- zircon-type ZrSiO4, P = 5 GPa: PBE theoretical energy band gap 4.73 eV [experimental value: ZrSiO4 (I41/amd) at ambient pressure: band gap = 7.1 eV (estimate from synchrotron-excited luminescence spectra)]
- tetragonal Sr2Bi in I4/mmm: PBEsol (remark: without LO-TO splitting) highest optical phonon frequency at Γ 135 cm-1
- trigonal MgCdZnS3 in P3m1: PBEsol lowest optical-branch frequency at the BZ center (negative for an imaginary mode) 43.40 cm-1, average ε∞ 5.413, lattice thermal conductivity (κxx + κyy + κzz)/3 at 300 K 8.804 W/mK, κph(300 K) perpendicular to the c axis 9.948 W/mK, κph ∥ c at 300 K 6.514 W/mK, average lattice thermal conductivity of the isotopically pure crystal at 300 K 9.136 W/mK
- cubic Rb2SiF6 in Fm-3m: PBEsol (remark: without LO-TO splitting) highest optical phonon frequency at Γ 716 cm-1 [experimental value: highest zone-centre phonon = 732 cm⁻¹ (powder, infrared absorption in Nujol mull)]
- tetragonal Sr4H4Br3Cl in I4mm: PBEsol bulk modulus B 39 GPa
- W2Si3 in I4/mmm, on the lattice of W2Al3: PBEsol electronic density of states near the Fermi level (within about 0.2 eV) 0.625 states/eV per atom, directionally averaged bare plasma frequency 4.922 eV, ħω_p,ab 4.709 eV, c-axis unscreened plasma energy 5.322 eV, orientationally averaged ρλ figure of merit 10.45 10⁻¹⁶ Ω m², ρ0λ within the basal plane 10.74 10⁻¹⁶ Ω m²
- 2H-Ge, P = 1.5 GPa: HSE06 theoretical direct band gap 0.335 eV
- hexagonal TaP in P-6m2: r2SCAN volume 15.8 A^3/atom
- YScIn2N4 in R-3m: PBEsol bulk modulus B 184 GPa
- rutile-type OsO2: PET-OMAD-S (machine-learned potential) (remark: without LO-TO splitting) highest optical phonon frequency at Γ 730 cm-1 [experimental value: highest zone-centre phonon = 727 cm⁻¹ (rutile, B2g, highest of Raman-active modes only, Raman scattering)]
- Hf2TiNbN4 in I-4m2: PBE volume 11.1 A^3/atom
- omega-phase Zr: r2SCAN theoretical energy band gap 0.00 eV [experimental value: band gap = 0 eV (ω, a metal, no gap)]